First-principles data

formula, symmetry, case, method, remark, formation enthalpy [eV per atom], measured
cubic intermetallic HfPd3, Pm-3m, -, DFT-LDA, doubtful: it includes the strain energy of another functional's geometry, -0.89, HfPd3 (P63/mmc): formation enthalpy -354 kJ/mol
CSe2, P42/mnm, started as P41212, SG4, doubtful: it includes the strain energy of another functional's geometry, 0.81, -
orthorhombic CdSiAs2 (cadmium silicon arsenide), Ama2, -, HSE, doubtful: it includes the strain energy of another functional's geometry, -0.09, CdSiAs2 (I-42d): formation enthalpy -74.5 kJ/mol
monoclinic GeSe3Sn2, C2/c, -, AM05, doubtful: it includes the strain energy of another functional's geometry, -0.39, -
orthorhombic ordered In0.5Al0.5Te, Pnma, -, vdW-DF-cx, doubtful: it includes the strain energy of another functional's geometry, -0.31, -
orthorhombic cesium gold hydride Cs4AuH3, Fmmm, Fmm2 ordering, PET-OMat-S (machine-learned potential), -, -0.19, -
Ga2InNAs2, P3m1, -, PET-OMat-S (machine-learned potential), -, 0.03, -
trigonal Se5Sn3TeZn3, P3m1, -, r²SCAN, -, -0.45, -
tetragonal intermetallic MgAu4In2, I4/mmm, -, r²SCAN, -, -0.23, -
rhombohedral PdSe (palladium(II) selenide), R-3m, -, PET-MAD-S 1.6 (machine-learned potential), doubtful: it includes the strain energy of another functional's geometry, -0.24, -
monoclinic intermetallic Nb2Co7, C2/m, -, MACE-MPA-0 (machine-learned potential), -, -0.12, -
tetragonal intermetallic VCuCd2, P4/mmm, -, LAK, -, 0.19, -
orthorhombic CSiTa3, Cmcm, -, HSE, doubtful: it includes the strain energy of another functional's geometry, -0.75, -
tetragonal intermetallic Au4Ni, I4/mmm, -, GGA-PBEsol, -, 0.02, -
tetragonal intermetallic Zr2TiMg3, P4/mmm, -, r²SCAN, -, 0.14, -
monoclinic copper zinc gallium selenide CuZnGaSe3, Cc, -, PET-OMat-S (machine-learned potential), -, -0.54, -
orthorhombic AgCuNiPtRu4, Pmm2, -, GGA-PBEsol, -, 0.38, -
rhombohedral lead bismuth hafnium oxide PbBi2HfO6, R3, -, MACE-MPA-0+D3(BJ) (machine-learned potential), -, -2.04, -
MnPt, P4/mmm, -, DFT-LDA, doubtful: it includes the strain energy of another functional's geometry, -0.12, -
triclinic C4H5NO4Se, P-1, -, HSE06+D3(BJ), -, -0.29, -
trigonal ordered Mg0.5Zn0.5Te, P3m1, -, r²SCAN, -, -0.79, -
tetragonal intermetallic MoFe2Ni5, I4/mmm, -, GGA-PBEsol, doubtful, 0.02, -
tetragonal Ag2MnO2Se2Sr2, I4/mmm, -, HSE, -, -1.62, -
tetragonal AsCHf4, I4_1md, -, SevenNet-0 (machine-learned potential), -, -0.54, -
orthorhombic potassium silver hydride K3AgH4, Imm2, -, r²SCAN, -, -0.16, -
RhCu2Al4, Cmmm, -, MS0, -, -0.57, -
rhombohedral Al4As4InSb, R3m, -, GGA-PBEsol, -, -0.29, -
CuAgTlAlS4, I-4, -, r²SCAN, -, -0.61, -
hexagonal intermetallic Sc3Pd2Al4, P-6, -, GGA-PBEsol, -, -0.76, -
tetragonal intermetallic Lu5Cu4Al, P4/mmm, -, DFT-LDA, doubtful: it includes the strain energy of another functional's geometry, -0.26, -
Au5Al3, Cmmm, -, r2SCAN+SOC, -, -0.26, -
Hf5TiRh4, P4/mmm, -, optB88-vdW, doubtful: it includes the strain energy of another functional's geometry, -0.71, -